We ran r2SCAN meta-GGA on ordered GeTe₀.₅S₁.₅ (C2, no. 5) (uniaxial strain ∥ [010]: +1%) and found that its strong-absorption onset (α = 10 μm⁻¹) is 2.505 eV, its R at 589 nm is 25.48 %, its refractive index n (λ = 589 nm) is 3.039, its absorption index k at 589 nm is 0.013, its refractive index n (λ = 193 nm) is 1.999 and its absorption index k at 193 nm is 1.537.
When PtS (P42/m) (+2% biaxial strain in the (100) plane) is calculated with r2SCAN meta-GGA, the mean atomic volume is 18 A^3/atom. Experiment gives unstrained PtS (P42/mmc) a volume of 18.36 Å³/atom (diffraction).